{"compound": "RuP", "space_group": "Pnma", "method": "DFT (PBE)", "modulus of rigidity (G) [GPa]": 84, "Young's modulus [GPa]": 222}
{"compound": "Zr4NiGa", "space_group": "I422", "method": "DFT (r2SCAN)", "volumetric mass density [g cm⁻³]": 7.08, "ΔE vs. competing phases [meV atom⁻¹]": 41, "cohesive energy of the solid [eV per atom]": 5.42, "DOS at E_F [per eV per atom]": 1.13}
{"compound": "Cs2CrI3Br", "space_group": "Fmm2", "method": "r2SCAN+U", "calculated bandgap [eV]": 2.37}
{"compound": "silicon dioxide", "space_group": "Ama2", "method": "DFT (r2SCAN)", "calculated bandgap [eV]": 6.41, "expt.": "SiO2 (phase not stated): band gap 9.0 eV (300 K)"}
{"compound": "magnesium silicofluoride", "space_group": "P312", "method": "GW (G₀W₀@r2SCAN)", "calculated bandgap [eV]": 13.61}
{"compound": "NdCuO2", "space_group": "R-3m", "system": "compare: mixture", "method": "RPBE", "remark": "4f levels left out", "V_RPBE [Å³ per atom]": 18.07, "RPBE formation energy [eV per atom]": -2.127, "expt.": "volume 16.99 Å³/atom (diffraction)"}
{"compound": "BaGeBr6", "space_group": "R-3", "method": "hybrid DFT (HSE06)", "calculated smallest direct band-gap energy E_g,dir [eV]": 1.99}
{"compound": "CaB4O7", "space_group": "Pmn21", "method": "DFT (r2SCAN)", "E_form [eV per atom]": -2.80, "expt.": "CaB4O7 (P21/c): formation enthalpy -798.8 kcal/mol (single crystal, 298 K)"}
{"compound": "Li2PtGe", "space_group": "F-43m", "method": "DFT (r2SCAN)", "volumetric mass density [g cm⁻³]": 8.67, "cohesive energy of the solid [eV per atom]": 3.84, "DOS at E_F [per eV per atom]": 0.32}
{"compound": "rubidium hexafluoroniobate", "space_group": "Fm-3m", "method": "DFT (r2SCAN)", "clamped-ion permittivity ε_∞ computed with the r2SCAN functional": 1.69}
{"compound": "tetragonal tungsten disilicide", "method": "DFT (r2SCAN)", "bulk modulus [GPa]": 235, "expt.": "bulk modulus 222 GPa"}
{"compound": "GdGaWO6", "space_group": "P321", "method": "r2SCAN+U", "E_form [eV per atom]": -2.67}
{"compound": "ordered Rb0.5Na2.5As", "space_group": "P3m1", "method": "r2SCAN+rVV10", "average volume per atom [Å³ per atom]": 28.1}
{"compound": "W3Tc", "space_group": "Fm-3m", "system": "(2 1 1) surface plane", "method": "DFT (r2SCAN)", "γ_surf [J m-2]": 3.36}
{"compound": "Mn2Se3", "space_group": "P6_3/mmc", "method": "DFT (r2SCAN)", "average volume per atom [Å³ per atom]": 21.6}
{"compound": "LiCuFe2Se4", "space_group": "Pc", "method": "r2SCAN+rVV10", "average volume per atom [Å³ per atom]": 21.7}
{"compound": "Ba3MnSe5", "space_group": "P6_3/m", "method": "r2SCAN+rVV10", "volumetric mass density [g cm⁻³]": 5.49, "cohesive energy of the solid [eV per atom]": 4.38}
{"compound": "sodium tetrafluoroferrate", "space_group": "P-1", "method": "r2SCAN+U", "largest local moment [μ_B]": 4.08, "magnetic polarization J [T]": 0.25, "energetic preference for ferromagnetism over the lowest-lying alternative ordering [meV per magnetic atom]": -75}
{"compound": "CsAu2As", "space_group": "I4_1/amd", "method": "DFT (r2SCAN)", "E_form [eV per atom]": -0.39}
{"compound": "CeRu3Si2", "space_group": "P6/mmm", "method": "PET-OMat, harmonic (on a structure that the potential relaxed and DFT didn't)", "lowest zone-center optical phonon frequency (MLIP, imaginary shown as negative) [cm-1]": 34, "highest Γ-point phonon frequency without LO-TO splitting (machine-learning potential) [cm-1]": 429, "phonon ω_min over cell-doubling q (ML potential, < 0 if imaginary) [cm-1]": -80, "MLIP minimum phonon frequency ω_min (negative if imaginary, otherwise 0) [cm-1]": -80, "highest phonon wavenumber calculated with a machine-learning force field [cm-1]": 453}
{"compound": "HoVRu4Ge2", "space_group": "I4_1/amd", "system": "spin-paired calculation", "method": "DFT (PBE)", "E_form [eV per atom]": -0.40}
{"compound": "CsNb2Cl7", "space_group": "P2/c", "method": "r2SCAN+rVV10", "E_form [eV per atom]": -1.80}
{"compound": "NiMo2O7", "space_group": "R-3", "method": "DFT (PBE)", "largest local moment [μ_B]": 1.56, "magnetic polarization J [T]": 0.12, "energetic preference for ferromagnetism over the lowest-lying alternative ordering [meV per magnetic atom]": 0.0}
{"compound": "Rb2NaGdCl6", "space_group": "I4/m", "method": "DFT (r2SCAN)", "E_form [eV per atom]": -2.41}
{"compound": "LiMgFeF6", "space_group": "R3", "method": "r2SCAN+U", "E_form [eV per atom]": -3.15}
{"compound": "Au2Ga2Bi", "space_group": "P63/mmc", "method": "DFT (r2SCAN)", "average volume per atom [Å³ per atom]": 21.9}
{"compound": "Li2BaPb3", "space_group": "P6/mmm", "method": "DFT (r2SCAN)", "magnetization M [μB per atom]": 0.00}
{"compound": "nickel chromate", "space_group": "Cmcm", "system": "element: Li", "method": "r2SCAN+U", "average Li intercalation voltage [V]": 3.00, "Li intercalation capacity [mAh/g]": 148}
{"compound": "Hf3Cu2P4", "space_group": "P-3m1", "method": "DFT (r2SCAN)", "average volume per atom [Å³ per atom]": 16.7}
{"compound": "CaRh6As4", "space_group": "P-6m2", "method": "DFT (r2SCAN)", "magnetization M [μB per atom]": 0.00}
{"compound": "V2NiAl7", "space_group": "I4/mmm", "method": "DFT (r2SCAN)", "modulus of rigidity (G) [GPa]": 106, "Young's modulus [GPa]": 253}
{"compound": "ordered Hf0.75Zr0.25O2", "space_group": "P1", "method": "hybrid DFT (HSE06)", "calculated smallest direct band-gap energy E_g,dir [eV]": 6.10, "calculated band gap with SOC [eV]": 5.79, "volumetric mass density [g cm⁻³]": 9.35, "ΔE vs. competing phases [meV atom⁻¹]": 23}